First-principles data

TiAl2 [Cmmm], -2.4% uniaxial strain along [100] by PET-OMat-S (machine-learned potential) => atomic volume 15.8 A^3/atom; vs measured: unstrained TiAl2 (Cmmm): volume = 16.09 Å³/atom (diffraction)
triclinic Ca2V2O7 [P-1] by PBE+U => atomic volume 13.8 A^3/atom
rhombohedral ordered Mg0.5Zn0.5O [R-3m], +4.5% uniaxial strain along [0001] by PBE => atomic volume 10.2 A^3/atom
trigonal ordered In0.5Al0.5N [P3m1], -1.5% uniaxial strain along [0001] by PBEsol => atomic volume 12.8 A^3/atom
monoclinic Ir2CoAl3 [C2/m], +1.2% uniaxial strain along [010] by PBEsol => atomic volume 12.8 A^3/atom
trigonal ordered In0.25Ga0.25Al0.5Sb [P3m1], P3m1 order with 10% unlike pairs by PBEsol => atomic volume 30.4 A^3/atom
monoclinic InGa5P3As3 [Pm], -1.5% uniaxial strain along [100] by GFN1-xTB (tight binding) => atomic volume 23.3 A^3/atom
1T-HfSe2 [P-3m1] by PBE+D3(BJ) => atomic volume 24.2 A^3/atom
rhombohedral ordered PbS0.5Se0.5 [R-3m], +1.2% biaxial strain in the (10-10) plane by PET-OMAD-S (machine-learned potential) => atomic volume 27.3 A^3/atom
orthorhombic YIn2N3 [Immm] by PBE => atomic volume 13.8 A^3/atom
Cu [Fm-3m] by PBEsol => atomic volume 11.4 A^3/atom; vs measured: volume = 11.83 Å³/atom (diffraction)
PdAu2Sn [P3m1], at 8 GPa by r2SCAN => atomic volume 17.6 A^3/atom
α′-CoFe, at 15 GPa by SevenNet-l3i5 (machine-learned potential) => atomic volume 9.9 A^3/atom; vs measured: CoFe (Pm-3m) at ambient pressure: volume = 11.66 Å³/atom (diffraction)
monoclinic ordered Ge0.5Si0.5O2 [P2_1/c], -1.2% biaxial strain in the (010) plane by PBE => atomic volume 8.8 A^3/atom
cubic BP, +1.2% biaxial strain in the (110) plane by LDA => atomic volume 11.6 A^3/atom; vs measured: unstrained BP (F-43m): volume = 11.68 Å³/atom (diffraction)
rhombohedral PdSO [R3m] by PBE+D3(BJ) => atomic volume 16.0 A^3/atom
monoclinic Sn2Cu5Te7 [C2], -2% uniaxial strain along [001] by PBEsol => atomic volume 27.2 A^3/atom
rhombohedral MgFeO2 [R-3m], -1.6% biaxial strain in the (0001) plane by PET-OMat-S (machine-learned potential) => atomic volume 9.9 A^3/atom
anatase TiO2 [I4_1/amd] by PET-OMat-S (machine-learned potential) => atomic volume 11.7 A^3/atom; vs measured: volume = 11.17 Å³/atom (diffraction)
monoclinic TiCoNi2Si4 [Pm] by PBEsol => atomic volume 12.5 A^3/atom
TaRhCo2 [P4/mmm] by SevenNet-0 (machine-learned potential) => atomic volume 13.1 A^3/atom
monoclinic Cd5HgSe6 [Cm], -2.4% uniaxial strain along [100] by SevenNet-l3i5+D3(BJ) (machine-learned potential) => atomic volume 28.8 A^3/atom
trigonal HfSSe [P3m1], -3% uniaxial strain along [0001] by MACE-MPA-0+D3(BJ) (machine-learned potential) => atomic volume 22.2 A^3/atom
CuAu-ordered Ga2AsSb [P-4m2] by PBE+D4 => atomic volume 25.9 A^3/atom
orthorhombic ordered Ba0.5Sr0.5ZrO3 [Amm2] by SevenNet-0+D3(BJ) (machine-learned potential) => atomic volume 14.9 A^3/atom
tetragonal Cu2ZnSnS4 [I-42m], +1.5% biaxial strain in the (110) plane by PBEsol => atomic volume 19.8 A^3/atom; vs measured: unstrained Cu2ZnSnS4 (I-4): volume = 20.02 Å³/atom (293 K, diffraction)
rhombohedral SnPbSi6 [R3m] by LDA => atomic volume 22.8 A^3/atom
CuZn3SbO6 [R-3c] by MACE-MPA-0 (machine-learned potential) => atomic volume 12.5 A^3/atom
Ta3O2 [Aem2] by PBE => atomic volume 14.5 A^3/atom
ζ′-Ag2Ga, -0.5% biaxial strain in the (0001) plane by PBE => atomic volume 17.2 A^3/atom
hexagonal ordered Ta0.5Nb0.5N [P-6], -1.5% uniaxial strain along [0001] by PET-OMAD-S (machine-learned potential) => atomic volume 11.2 A^3/atom
rhombohedral GeSb2Se2Te2 [R-3m], at 3 GPa by PBEsol => atomic volume 24.9 A^3/atom